Computed values

AlAgMgSe₃ [Cc, monoclinic] | r2SCAN+rVV10 (remark: doubtful: it includes the strain energy of another functional's geometry) | E_rel (reference: Cm ordering, 71% unlike pairs): -9.304 meV/atom
GeOTe [P21/m] | rMS-RPBEl (remark: doubtful: it includes the strain energy of another functional's geometry) | formation energy from the elements: -0.5 eV atom⁻¹
cubic ZrO₂ | DD-r2SCANH | calculated minimum direct band gap: 5.858 eV [expt.: ZrO2 (monoclinic, P21/c): smallest direct gap 5.3 eV (electron energy loss spectroscopy)]
LuCl₃ [Pmmn, orthorhombic] | r2SCAN+D3(BJ) | calculated minimum direct band gap: 4.257 eV
C4Br4S3 [P-1], -1.5% biaxial strain in the (010) plane | LDA (remark: doubtful) | CBM effective mass: 1.63 m_0
Bi₂Cd₂Sr [P-3m1, trigonal] | PBEsol | lowest ω_opt(Γ) (< 0 if imaginary): 32.31 cm⁻¹
weberite-type NbLa₃O₇ [Pnma, orthorhombic], +2.4% biaxial strain in (100), no Poisson relaxation | PBEsol | hole eff. mass (directional harmonic avg.): 3.364 m_0 | strain energy: 13.37 meV/atom | average in-plane normal stress (+ tensile, − compressive): 5.727 GPa
C₅OsSe₅ [C2/c, monoclinic] | r²SCAN | relative permittivity ε_r (electronic contribution, averaged over directions): 5.435 | isotropically averaged refractive index n(λ → ∞): 2.331
RuRe₃ [Imm2, orthorhombic], uniaxial strain ∥ [001]: -1.2% | PBEsol | V/N: 14 Å3/atom
In3Al3N4As2 [P3m1] | r²SCAN | calculated energy gap: 0.0 eV
Co₃NiPt₂ [C2/m, monoclinic] | PBEsol | incompressibility: 248 GPa
Cr3Au5 [Cmmm], at 4 GPa | HSE06 (remark: not the ground state) | V/N: 17 Å3/atom